When TlSe-type TlS is calculated with B3LYP, the calculated band gap is 2.16 eV. Experimentally, it has a band gap of 0.9 eV.
We ran r2SCAN0 on fayalite (Fe2SiO4) and found that its calculated band gap is 4.29 eV.
We ran r2SCAN0 on α-Fe2O3 in R-3c and found that its calculated band gap is 4.90 eV. Measurements on Fe2O3 (R-3c) find a band gap of 2.1 eV (300 K).
When sillenite Bi12SiO20 (on the r2SCAN structure) is calculated with TASK, the calculated band gap is 3.81 eV. When it is measured, the band gap is 3.16 eV (powder, diffuse reflectance UV-vis absorption edge).
When CaZnOS in P63mc (on the r2SCAN structure) is calculated with G₀W₀@PBE, the calculated band gap is 4.28 eV. Measurements on it find a band gap of 3.7 eV (hexagonal).
We ran revTPSS on α-FeP4 and found that its calculated band gap is 1.02 eV. Experiment gives FeP4 (P21/c) a band gap of 0.32 eV (monoclinic, 300 K, thermal gap, twice the resistivity activation energy, resistivity vs temperature).
When cubic CsSnCl3 in Pm-3m is calculated with HSE06, corrected for spin-orbit coupling, the calculated band gap is 1.07 eV. When CsSnCl3 (Pm-3m) is measured, the band gap is 2.83 eV (cubic perovskite, powder, 300 K, UV-visible diffuse reflectance).
When β-Ga2Se3 (on the r2SCAN structure) is calculated with G₀W₀@r2SCAN, the calculated band gap is 2.49 eV. In experiments on it, the band gap is 1.98 eV (β, 300 K, indirect, optical absorption).
When tenorite (CuO) is calculated with BEEF-vdW, the calculated band gap is 0.00 eV.
We ran B3LYP on Rb3Ta2AsS11 in Cc (on the r2SCAN+rVV10 structure) and found that its calculated band gap is 3.18 eV. Experimentally, it has an optical gap of 2.21 eV (powder, electronic absorption spectroscopy).
We ran optB88-vdW on cubic Cs2KMnF6 and found that its calculated band gap is 0.38 eV.
When Dy4GaSbS9 in Aea2 (on the r2SCAN structure) is calculated with PBE0 (remark: 4f levels left out), the calculated band gap is 3.82 eV. Experimentally, Dy4GaSbS9 (Aea2) has a band gap of 2.58 eV (orthorhombic).